Simulation summary

At the DFT-PBEsol level, Ta substituting for Zr (site 1 of 4) in HfZr4MoN6 (P3m1) (1 in 16) shows a substitution energy E_sub of 1.09 eV.

At the DFT-PBEsol level, TiTaMn (I4mm) shows a bulk modulus B of 195 GPa.

At the DFT-HSE06 level, the (100) surface of FeRh2Co (I-4m2) (7.3 Å film) shows a magnetic moment per atom of 1.84 Bohr magnetons per atom.

According to HSE12, HfNb2Pd15Si3 (Cmmm) has a density of states within about 0.4 eV of the Fermi energy of 0.391 states/eV per atom.

According to HSE12s+SOC, the (101) surface of NbRh (P4/mmm) (9.1 Å film) has a density of states within about 0.2 eV of the Fermi energy of 0.695 states/eV per atom.

At the DFT-HSE06 level, a neutral antimony vacancy defect (VSb) (next to 2 S and 4 Te) in a sheet of Sb4STe5 (vs. pure elements, 40 atoms/cell) (remark: doubtful: it includes the strain energy of another functional's geometry) shows a formation enthalpy of 1.84 eV.

According to DFT-r2SCAN, hexagonal BaCrS3(10-10) (P63/mmc) (t_film = 11.4 Å) (remark: doubtful: it includes the strain energy of another functional's geometry) has a γ_surf of 0.29 J/m².

At the B3LYP level, tetragonal Ca4GeSe5 (I4) shows a calculated maximum bandgap in the neighbourhood of the Fermi energy of 3.658 eV and a calculated E_LUMO − E_HOMO of 3.658 eV.

According to DFT-r2SCAN, a neutral Sr-on-Ca antisite in Sr2CaNbO6 (P21/c) (40-atom cell, from the pure elements) has a formation enthalpy of 0.79 eV.

According to DFT-HSE06, monoclinic KAuCl4 (potassium chloroaurate) (P21/c) has a V/N of 30.7 Å3/atom. In the lab, it shows a volume of 27.61 Å³/atom (diffraction).

At the vdW-DF-cx level, sodium at the barium position (NaBa) in trigonal Ba2CaS3 (P-3m1) (site fraction 1/8) (remark: doubtful: it includes the strain energy of another functional's geometry) shows a substitution energy E_sub of 3.80 eV.

According to HISS, a neutral aluminum vacancy defect (VAl) in a sheet of CoAlCl6 (periodic cell with 32 atoms) (remark: doubtful: the cells may be in different spin or electronic states, so their differences needn't come from the stated change) has a CBM depth below vacuum of 7.50 eV.

At the r²SCAN+D3(BJ)-ATM level, sulfur at the phosphorus position (SP) (next to 4 Al) in triclinic In3Al3N4P2 (P1) (site fraction 1/4) shows a calculated E_LUMO − E_HOMO of 0.000 eV.

According to DFT-r2SCAN, monoclinic K2Na2ThO4(001) (C2/m) (t_film = 7.1 Å) has a γ_surf of 0.33 J/m².

According to DFT-PBEsol, Hg6SeSTe4 (Cm) has a ΔHf of -0.13 eV atom⁻¹.

According to MACE-MPA-0 (machine-learned potential), a neutral germanium vacancy defect (VGe) in tetragonal LaPdZnGe2 (I-4m2) (vs. pure elements, 25 atoms/cell) has a formation enthalpy of 1.18 eV.